In₂Ni₄La₃ (C2/m, No. 12) was studied in DFT (PBEsol) (remark: doubtful: the average over energy may be far from the value at the Fermi level itself, and can even change the other way), where its density of electronic states g(E) within roughly 0.4 eV on either side of the Fermi level equals 0.790 states/eV per atom.
MnV₂Ti₂ (110) (I4/mmm, No. 139) (8.5 Å thick film) was studied in HSE06 hybrid DFT, where its density of electronic states g(E) within roughly 0.2 eV on either side of the Fermi level equals 0.831 states/eV per atom.
Within HSE06 hybrid DFT, Y at the La position (Y_La) (8-fold site) in monoclinic La₂SiO₅ (1 of 8 replaced) is found to have a substitution energy of 0.17 eV.
Pd₃CoFe₂ (101) (P4/mmm, No. 123) (10.3 Å thick film) was studied in vdW-DF-cx, where its magnetic moment equals 1.51 μB per atom.
Au at the Mg position (Au_Mg) in Bi₂MgO₆ (P4₂/mnm, No. 136) (1 of 4 replaced) was studied in MS-PBEl (remark: doubtful), where its net μ_spin per cell equals 1.069 Bohr magnetons.
Within r2SCAN meta-GGA, Cu₄NiCo (Cm, No. 8) is found to have a lowest ω_opt(Γ) (< 0 if imaginary) of 85.45 cm⁻¹.
A free-standing 2D crystal of MgI₂ (R-3m, No. 166) (thickness 1 layer) was studied in MS1, where its calculated energy gap equals 4.32 eV.
AuSnSb (R3) was studied in DFT (PBEsol), where its atomic volume equals 24.8 Å³ per atom.
Experiment gives CuSmSi (P63/mmc) a = 4.185, c = 7.669 Å (diffraction). CuSmSi (P6₃/mmc, No. 194) was studied in DFT (PBEsol), where its a equals 4.095 Å, its lattice parameter c equals 8.100 Å, its theoretical density equals 6.832 g cm⁻³, its mean nearest-neighbour (NN) spacing equals 2.614 Å and its shortest interatomic distance equals 2.364 Å.
A free-standing 2D crystal of TiHf₃S₄Se₄ (Cm, No. 8) (thickness 1 layer) was studied in HSE03, where its ionisation energy equals 6.10 eV.
Within HSE06+D3(BJ), the neutral S vacancy (V_S) (site 4 of 4) in TaZrHf₂S₈ (P2/m, No. 10) (24-site supercell) is found to have a density of electronic states g(E) within roughly 0.4 eV on either side of the Fermi level of 0.077 states/eV per atom.
SnAg₂Se₃ (Fdd2, No. 43) was studied in optB86b-vdW (remark: doubtful: it includes the strain energy of another functional's geometry), where its heat of formation equals -0.17 eV/atom.